* ordered WSe1.5S0.5, 2D slab, +4.8% equibiaxial in-plane strain: GGA-PBE mean nearest-neighbour (NN) spacing 2.518 Å, out-of-plane distance between the outermost atoms 3.308 Å, d_min(W–first shell) 2.450 Å, maximum first-shell bond length around tungsten 2.598 Å
* monoclinic InCuAg (Cm, monoclinic), +3% (001) biaxial strain: PBE+D3 electronic DOS in a window of about ±0.4 eV centered on the Fermi energy 0.245 states/eV per atom
* MgCu2-type Al2La, at 4.5 gigapascals: GGA-PBEsol average volume per atom 21 A^3/atom
* AuCu3-type In3Sc: SevenNet-0 (machine-learned potential) average volume per atom 23 A^3/atom [lab value: volume 22.18 Å³/atom (diffraction)]
* monoclinic ordered Ge0.5Si0.5O2 (P2, monoclinic), at the lattice parameters of TiSiO4: mBJ calculated band-gap energy 5.5 eV
* orthorhombic GaB2Sb2P (Amm2, orthorhombic): DFT-LDA electronic DOS in a window of about ±0.4 eV centered on the Fermi energy 0.181 states/eV per atom
* 4H-GeC (P63mc): GGA-PBEsol CBM effective mass 0.35 mₑ
* tetragonal ordered Cd0.5Hg0.5S (P-4m2, tetragonal), +2.25% shear deformation between [110] and [001]: GGA-PBEsol mean nearest-neighbour (NN) spacing 2.531 Å, d_min(Cd–first shell) 2.525 Å, maximum first-shell bond length around cadmium 2.530 Å